Calculated properties

DFT-PBEsol gives Au4Si in I-42m (-4.5% uniaxial strain along [110]) (remark: doubtful) an E(ε) − E(0) of 6.309 meV/atom.
DFT-PBEsol predicts that TeO₃ in R3̄c, #167 (+1% uniaxial strain along [0001]) (remark: without LO-TO splitting) has a highest optical phonon frequency at Γ of 781 cm⁻¹.
Stillinger-Weber (force field) predicts that Zn₆S₃Se₂Te in R3m, #160 has a bulk modulus K of 92 GPa.
DFT (LDA) predicts that NbVAl in Imma, #74 has an electronic density of states near the Fermi level (within about 0.2 eV) of 0.947 states/eV per atom.
DFT-r2SCAN predicts that In3Al2AsSb4 in R3m has a ΔHf of -0.28 eV/atom.
DFT-HSE06 predicts that KCdF₂Br in P4/mmm, #123 has a ΔHf of -2.09 eV/atom.
EAM (force field) predicts that Pd₄AgAu₃ in R3̄m, #166 has an elastic tensor component C44 of 34.82 GPa, a largest normal-mode wavenumber at the simulation cell's Brillouin-zone center of 194.6 cm⁻¹, a ΔE_mix vs. R3̄m PdAg and R3̄m PdAu of -3.678 meV/atom, a νH of 0.397, an isotropic aggregate VP of 3.883 km/s and a polycrystalline transverse sound velocity of 1.607 km/s.
optB88-vdW predicts that AlInGa4P2As4 in C222 has a volume per atom of 23.5 Å3/atom.
SevenNet-l3i5 (machine-learned potential) predicts that CdPbBr6 in R-3 has a lowest zone-centre optic mode frequency (negative when imaginary) of 23.19 cm⁻¹.
DFT-r2SCAN predicts that Ir₄NiSi₂ in R3̄m, #166 has a unit-cell edge length a of 4.054 Å, a c of 19.97 Å, a density ρ of 15.49 g cm⁻³, an average nearest-neighbor distance ⟨dNN⟩ of 2.442 Å, a minimum first-shell distance around Ni of 2.481 Å and a maximum first-shell bond length around nickel of 2.497 Å.
r2SCAN-L predicts that In3WTe2 in I4/mmm has a ΔHf of 0.40 eV/atom.
DFT-PBEsol predicts that WRh3 in Pm-3m has a volume per atom of 13.9 Å3/atom. When WRh3 (P63/mmc) is measured, the volume is 14.00 Å³/atom (diffraction).
DFT-PBEsol gives Ba3RaPd2O6 in C2 (remark: doubtful: the cell and its end members may not have kept one structure) a ΔE_mix vs. Immm Ra₂PdO₃ and Immm Ba₂PdO₃ of 2.144 meV/atom.
DFT-PBEsol predicts that MgSc₂Cu in P4/mmm, #123 has a density ρ of 3.722 g cm⁻³, an average nearest-neighbor distance ⟨dNN⟩ of 2.872 Å, a unit-cell edge length a of 3.229 Å, a c of 7.605 Å and an average Cu-site bond length (8 nearest neighbors) of 2.761 Å.
HSE12 gives SnO₂ in Pbca, #61 a computed minimum vertical band gap of 3.619 eV. Experiment gives SnO2 (rutile, P42/mnm) a band gap of 3.8 eV (powder, UV-vis-NIR diffuse reflectance).
AM05+SOC gives Sn₂ZrS₃Te₃ in P3m1, #156 a computed band gap of 0.00 eV.